{"formula": "ordered Cs2Se0.5S2.5", "sg": "Cm", "case": "at the lattice parameters of Fr4SeS5", "xc": "r²SCAN", "computed E_gap [eV]": 1.5}
{"formula": "AgCuBi2S2Te2", "sg": "C2", "xc": "HSE", "computed smallest direct gap [eV]": 0.953, "hole conductivity effective mass (directional harmonic mean) [m₀]": 0.560}
{"formula": "Si3GeSn2", "sg": "I-4m2", "case": "under biaxial strain of +3% in the (001) plane", "xc": "PET-OMat-S (machine-learned potential)", "κl,avg (300 K) [W/m·K]": 40.16, "lattice thermal conductivity perpendicular to the c axis at room temperature [W/m·K]": 46.03, "κl,avg (300 K, no isotope scattering) [W/m·K]": 50.04}
{"formula": "KRhF6", "sg": "R-3", "xc": "r²SCAN", "formation energy from the elements [eV per atom]": -2.1}
{"formula": "MgIn2GeO6", "sg": "R-3", "xc": "HSE06+BSE", "n at 589 nm including e–h interaction": 2.110}
{"formula": "ordered PbSn0.5Ge0.5P2", "sg": "I-4", "xc": "mBEEF", "remark": "doubtful: it relaxed to a cell whose proportions differ from the given one's by over 8%", "formation energy from the elements [eV per atom]": 0.2}
{"formula": "WMoCrC3", "sg": "P-6", "xc": "HISS", "remark": "without LO-TO splitting", "highest Γ-point phonon frequency [1/cm]": 724}
{"formula": "carborundum", "sg": "P-6m2", "case": "-3% [0001] uniaxial strain", "experimental value": "unstrained SiC (R3m): volume = 10.35 Å³/atom (diffraction)", "xc": "r²SCAN+rVV10", "average volume per atom [Å3/atom]": 14}